Computed values

Crystal & Symmetry & System & Theory & Remark & Result & experiment \\
\hline
TaSr$_5$Sb$_3$O$_{15}$ & P3m1 & - & GAM & - & conduction-band effective mass 0.43 mₑ & - \\
Co-Ni-Ag compound Co$_3$Ni$_2$Ag & P-6m2 & (11-20) slab, 6.4 Å thin film & HISS & doubtful: the cells may be in different spin or electronic states, so their differences needn't come from the stated change & mean density of states in a window of roughly ±0.2 eV centred on E$_F$ 0.179 states/eV per atom; spin polarisation in the vicinity of the Fermi level 11.09 %; max. atomic spin moment m$_s$ 2.155 Bohr magnetons & - \\
Mn-Fe-Co compound MnFe$_5$Co$_6$ & Immm & - & HSEsol & - & mean density of states in a window of roughly ±0.4 eV centred on E$_F$ 0.124 states/eV per atom; spin polarisation in the vicinity of the Fermi level 85.99 %; max. atomic spin moment m$_s$ 3.646 Bohr magnetons & - \\
Nb2VC2 & C2/m & (001) surface, 11.0 Å film & PET-MAD-S 1.6 (machine-learned potential) & - & specific surface energy 2.76 J/m2 & - \\
calcium zinc oxide CaZn$_7$O$_8$ & P3m1 & - & LAK & - & theoretical widest band gap in the vicinity of the Fermi level 1.726 eV; theoretical highest occupied to lowest unoccupied eigenvalue gap 1.726 eV & - \\
SrHfO$_3$ (strontium hafnate) & P4/mbm & - & PBEsol & doubtful & formation enthalpy -3.50 eV/atom & SrHfO3 (monoclinic): formation enthalpy = -1783.6 kJ/mol, or -3.6972 eV/atom (298 K) \\
hafnium nickel silicide HfNi$_6$Si$_4$ & P-6m2 & point defect V$_\text{Si}$ (q = 0) (9-fold site), 33-atom host supercell & r2SCAN+rVV10 & doubtful: the average over energy may be far from the value at the Fermi level itself, and can even change the other way & mean density of states in a window of roughly ±0.4 eV centred on E$_F$ 0.488 states/eV per atom & - \\
ZrNb2C2 & Immm & (100) surface, 8.1 Å film & PBEsol & - & mean density of states in a window of roughly ±0.2 eV centred on E$_F$ 0.605 states/eV per atom & - \\
CoPd2 & I4/mmm & (001) surface, 22.2 Å film & r2SCAN & - & specific surface energy 1.43 J/m2 & - \\
Cu$_2$Cs$_2$SSe & Amm2 & (010) slab, 10.7 Å thin film & HSE06 & - & specific surface energy 0.23 J/m2 & - \\
Ir-Rh compound Ir$_5$Rh$_4$ & Immm & (010) slab, 8.1 Å thin film & HSE06 & - & mean density of states in a window of roughly ±0.2 eV centred on E$_F$ 0.980 states/eV per atom & - \\
Fe-Ga-Al compound Fe$_3$GaAl$_2$ & P4/mmm & - & PBEsol & - & a 2.850 Å; c-axis lattice parameter 8.525 Å; calculated density 6.981 g cm⁻³; mean nearest-neighbour distance 2.457 Å; minimum atomic pair distance r$_{min}$ 2.457 Å & - \\
titanium tin sulfide TiSn$_2$S$_6$ & - & Sn-site vanadium in a sheet, with 12.5% vanadium & N12-SX & - & electron affinity (EA) 5.91 eV & - \\
Ta-Nb-Pb compound Ta$_3$Nb$_5$Pb & Imm2 & - & HSE06 & - & formation enthalpy 0.02 eV/atom & - \\
RbLiHgF6 & P312 & - & MS0 & doubtful: it includes the strain energy of another functional's geometry & formation enthalpy -1.75 eV/atom & - \\
strontium scandium arsenide SrScAs & I4/mmm & (100) slab, 8.7 Å thin film & BEEF-vdW & - & mean density of states in a window of roughly ±0.2 eV centred on E$_F$ 1.042 states/eV per atom & - \\
hexagonal mercury(II) oxide & - & point defect Zn$_\text{Hg}$, 1 out of 12 & DD-r2SCANH & - & theoretical widest band gap in the vicinity of the Fermi level 2.737 eV; theoretical highest occupied to lowest unoccupied eigenvalue gap 2.737 eV & undoped HgO (Pnma): band gap = 1.9 eV (powder) \\
beta-thorium disilicide & - & point defect Si$_\text{i}$ (q = 0), Si-rich limit, 24-atom supercell & HSE06 & doubtful: it includes the strain energy of another functional's geometry & energy of formation 3.92 eV & - \\
rubidium cobalt fluoride Rb$_2$CoF$_4$ & I4/mmm & - & PBEsol & - & formation enthalpy -2.29 eV/atom & - \\
Hf2ZrNi2Si3 & C2/m & Pd substituting for Ni (site 1 of 2), 1 in 12 & r2SCAN+rVV10 & - & mean density of states in a window of roughly ±0.4 eV centred on E$_F$ 0.482 states/eV per atom & - \\
AgZnPO$_4$ (silver zinc phosphate) & I-4 & (100) slab, 12.8 Å thin film & HSE06 & - & theoretical minimum direct band gap 3.853 eV & - \\
Co-Ni-Al compound CoNi$_2$Al$_3$ & P4/mmm & point defect V$_\text{Ni}$ (q = 0) (site 1 of 3), 48-atom host supercell & optPBE-vdW & - & mean density of states in a window of roughly ±0.4 eV centred on E$_F$ 0.489 states/eV per atom; spin polarisation in the vicinity of the Fermi level 4.45 %; max. atomic spin moment m$_s$ 0.284 Bohr magnetons & - \\
scandium gold silicide ScAuSi & P-6m2 & point defect V$_\text{Sc}$ (q = 0) (site 2 of 2), 24-atom host supercell & r2SCAN & - & mean outward NN displacement Δr around the defect -0.051 Å; maximum host-atom displacement 0.117 Å & - \\
shortite Ca$_2$Na$_2$C$_3$O$_9$ & - & point defect B$_\text{C}$ (site 1 of 2), 1 out of 6 & MS0 & - & net spin magnetic moment per cell 1 Bohr magnetons; max. atomic spin moment m$_s$ 0.404 Bohr magnetons & - \\